DFT results

HSEsol gives NaCuS (#194) a calculated band gap of 1.51 eV.
hybrid DFT (HSE06) predicts that CdIBr (P3m1) has a calculated band gap of 3.18 eV.
hybrid DFT (HSE06) gives AsSeS (#152) a calculated band gap of 2.42 eV.
DFT (r2SCAN) predicts that CsFeO3 (#57) has a calculated band gap of 0.72 eV.
hybrid DFT (HSE06) predicts that Zn2TeCl2 (#19) has a calculated band gap of 3.65 eV.
When LaCoO3 (R-3c) is measured, the band gap is 0.6 eV (rhombohedral distorted perovskite). DFT-PBEsol predicts that LaCoO3 (#167) has a calculated band gap of 0.00 eV.
r²SCAN+U predicts that Ba2CoSbO6 (#15) has a calculated band gap of 1.37 eV.
hybrid DFT (HSE06) predicts that SbAsO4 (#11) has a calculated band gap of 4.70 eV.
GW (G₀W₀@r²SCAN) predicts that Ag3TaS4 (#215) (start: r²SCAN) has a calculated band gap of 2.88 eV.
As measured, NaSbS2 (monoclinic, C2/c) has a band gap of 1.73 eV (powder, 300 K, UV-Vis diffuse reflectance). hybrid DFT (HSE06) predicts that NaSbS2 (#12) has a calculated band gap of 0.89 eV.
DFT-PBE gives GdTiSi (#129) a calculated band gap of 0.00 eV.
r²SCAN+rVV10 predicts that Rb4Ra2SnAs4 (#9) has a calculated band gap of 0.59 eV.
hybrid DFT (HSE06) predicts that Li4VO4Cl (#4) has a calculated band gap of 5.42 eV.
hybrid DFT (HSE06) gives Rb2TeSe2 (Cmc21) a calculated band gap of 1.47 eV.
DFT (r2SCAN) gives CsMn3ZnSb3 (Pma2) a calculated band gap of 0.29 eV.
DFT (r2SCAN) predicts that RbBeNbO4 (#173) has a calculated band gap of 5.12 eV.
DFT-PBE gives NaZn4Sb3 (P4/mmm) a calculated band gap of 0.00 eV.
DFT (r2SCAN) predicts that Ca2Hf3Ta2O13 (#1) has a calculated band gap of 4.16 eV.
DFT-PBE predicts that BaNi2P4 (#139) has a calculated band gap of 0.00 eV.
hybrid DFT (HSE06) gives NaSiAsO5 (#15) a calculated band gap of 4.75 eV.
r²SCAN+U gives MnZr2Cl6 (#12) a calculated band gap of 0.72 eV.
HSEsol gives Sr2SeS (R-3m) a calculated band gap of 3.01 eV.
r²SCAN+rVV10 gives Rb2ZnI4 (#11) a calculated band gap of 3.59 eV.
hybrid DFT (HSE06) gives KAg2PO4 (#121) a calculated band gap of 2.42 eV.
DFT (r2SCAN) predicts that PrInN2 (#33) (remark: 4f levels left out) has a calculated band gap of 1.72 eV.
DD-RSH-CAM with spin-orbit coupling gives CuAu-I Ga0.5Al0.5As a calculated band gap of 1.90 eV.
DFT (r2SCAN) gives Cs2BiClF4 (P4/mmm) a calculated band gap of 3.79 eV.
Measurements on Zn3As2 (tetragonal) find a band gap of 0.93 eV (300 K). hybrid DFT (HSE06) predicts that Zn3As2 (#137) has a calculated band gap of 0.31 eV.
HSE06+D3 predicts that Li3YI6 (C2/m) has a calculated band gap of 3.82 eV.
DFT-PBE gives KBaPt2P2 (#4) a calculated band gap of 0.00 eV.
DD-r²SCANH with spin-orbit coupling predicts that Te2S7 (#5) has a calculated band gap of 1.99 eV.
Measurements on MnF2 (rutile, P42/mnm) find a band gap of 9.0 eV. HSE06+D3 predicts that fluorite-type MnF2 has a calculated band gap of 5.31 eV.